DFT results

Formula & Symmetry & Case & Method & Remark & Calculated band gap [eV] & experiment \\
\hline
ZrCuCsS$_{3}$ & Cmcm & using the r²SCAN-relaxed structure & LC-ωPBE & - & 6.1 & band gap 1.42 eV (diffuse reflectance) \\
PbB4O7 & Pmn21 & - & r²SCAN+D3 & - & 4.8 & - \\
Zn$_{2}$P$_{2}$S$_{6}$ & C2/m & r2SCAN+rVV10 optimized structure & HLE17 & - & 2.7 & optical gap 3.4 eV \\
Tb4GaSbS9 & Aea2 & on the r2SCAN structure & LC-ωPBE & 4f levels left out & 7.9 & band gap 2.44 eV (orthorhombic) \\
Zn$_{2}$SiO$_{4}$ & R-3 & - & r²SCANh & - & 4.5 & band gap 5.4 eV (willemite) \\
CrCl$_{2}$ & Pnnm & - & HSEsol & - & 3.6 & - \\
tetragonal KBH$_{4}$ & - & - & r²SCANh & - & 7.3 & - \\
YbCl2 & Pbca & - & r²SCANh & - & 2.5 & - \\
Ta$_{2}$K$_{3}$AsS$_{11}$ & Cc & - & rVV10 & - & 1.8 & optical gap 2.21 eV (powder, electronic absorption spectroscopy) \\
Sr-åkermanite (Sr2MgSi2O7) & P-421m & on the r2SCAN structure & r²SCAN0 & - & 7.4 & optical gap 7.0 eV (roughly, between 10 K and room temperature, from the excitation spectra of Eu²⁺) \\
diamond cubic Si & Fd-3m & using the r²SCAN-relaxed structure & an optimally tuned hybrid & - & 1.1 & band gap 1.1 eV (diamond structure, 0 K) \\
ZrS$_{3}$ & P2$_{1}$/m & - & r²SCAN0 & - & 3.0 & optical gap 2.17 eV (monoclinic, single crystal, optical transmission) \\
SnCsI$_{3}$ & Pnma & r2SCAN+rVV10 optimized structure & DD-r²SCANH with spin-orbit coupling & it relaxed far from the starting structure & 1.0 & - \\
Ga$_{5}$Gd$_{3}$O$_{12}$ garnet & - & - & r²SCANh & - & 5.0 & band gap 5.66 eV (single crystal, spectroscopic ellipsometry and transmittance) \\
AgBiP2Se6 & R-3 & - & HSE06 hybrid DFT & - & 2.3 & band gap 1.44 eV (single crystal, optical transmission) \\
galena (PbS) & Fm-3m & on the r2SCAN+rVV10 structure & GLLB-SC & - & 1.1 & band gap 0.4 eV (298 K) \\
TiS$_{3}$ & P2$_{1}$/m & r2SCAN+rVV10 optimized structure & CAM-B3LYP & - & 3.9 & optical gap 1.07 eV (at an unstated temperature, from the photocurrent's spectrum, on interconnected ribbons) \\
Sn$_{2}$RbBr$_{5}$ & I4/mcm & - & HSEsol & - & 3.0 & band gap 3.08 eV (powder, diffuse reflectance) \\
Pb4Ga4GeS12 & P-421c & - & HSE06, corrected for spin-orbit coupling & - & 2.9 & band gap 2.35 eV (tetragonal, approximate) \\
cubic TiCaO$_{3}$ & Pm-3m & - & vdW-DF3-opt2 & - & 1.9 & TiCaO3 (Pnma): band gap 3.5 eV (powder) \\
CdTmCsTe$_{3}$ & Cmcm & r2SCAN+rVV10 optimized structure & DD-RSH-CAM & 4f levels left out & 2.6 & band gap 2.01 eV (orthorhombic) \\
ZrSrO$_{3}$ & Pnma & - & r²SCAN+rVV10 & - & 4.3 & - \\
In$_{4}$P$_{6}$S$_{18}$ & P2$_{1}$/c & r2SCAN+rVV10 optimized structure & B3LYP & it relaxed far from the starting structure & 2.8 & - \\
tetragonal TlSe & I4/mcm & on the r2SCAN+rVV10 structure & B3LYP & - & 0.9 & band gap 0.75 eV (tetragonal) \\